| Formula | Symmetry | Case | measured | Functional | Remark | Result |
|---|---|---|---|---|---|---|
| Sr₂BiNbO₆ | I4/m | - | - | PBEsol | - | atomic volume 14.6 Å³/atom |
| Y₂AlGa₃N₆ | P1 | - | - | r2SCAN+rVV10 | doubtful: it includes the strain energy of another functional's geometry | enthalpy of formation -1.24 eV atom⁻¹ |
| CdSnS3 | R-3 | Tl substituting for Cd, 1 in 6 | - | PBEsol+D3(BJ) | doubtful: the moment doesn't fit the electron count, so bands are partly filled on this k-mesh | net spin magnetic moment per cell 0.869 μ_B; maximum local spin moment 0.182 μ_B |
| ordered Mg₀.₅Zn₀.₅O | P4̄m2 | neutral missing Mg atom, 32-atom cell, from the pure elements | - | PBEsol | - | E_f 8.38 eV |
| (110) Hf₂CN surface | P4/mmm | 9.1 Å film | - | PBE | doubtful: it includes the strain energy of another functional's geometry | surface energy per unit area 1.68 J m-2 |
| Al3GaN4 | P3m1 | - | Al0.75Ga0.25N (alloy, wurtzite, P63mc): band gap 5.25 eV (film, 300 K, deep-UV photoluminescence) | PBE+D3(BJ) | - | calculated band gap Eg 3.48 eV |
| NiCuAl₂ | P4/mmm | - | - | PBE | - | atomic volume 12.7 Å³/atom |
| (001) monoclinic hafnium oxide surface | P2₁/c | 7.8 Å film | bulk HfO2 (monoclinic, P21/c): band gap 5.7 eV | HSE06@PBE | - | calculated band gap Eg 6.10 eV |
| Hf5C2N3 | C2/m | - | - | PBEsol | - | average DOS within approximately ±0.4 eV of the Fermi level 0.221 states/eV per atom |
| HfTaC₂ | P4/mmm | N-for-C substitution (next to 2 Hf and 4 Ta), 12.5% N | - | r2SCAN | - | average DOS within approximately ±0.4 eV of the Fermi level 0.241 states/eV per atom |
| BaSeS | Cc | (010) surface, 9.9 Å film | - | PET-OMat-S (machine-learned potential) | - | surface energy per unit area 0.48 J m-2 |
| W2CuAl5 | P4/mmm | - | - | rev-vdW-DF2 | - | average DOS within approximately ±0.4 eV of the Fermi level 0.160 states/eV per atom |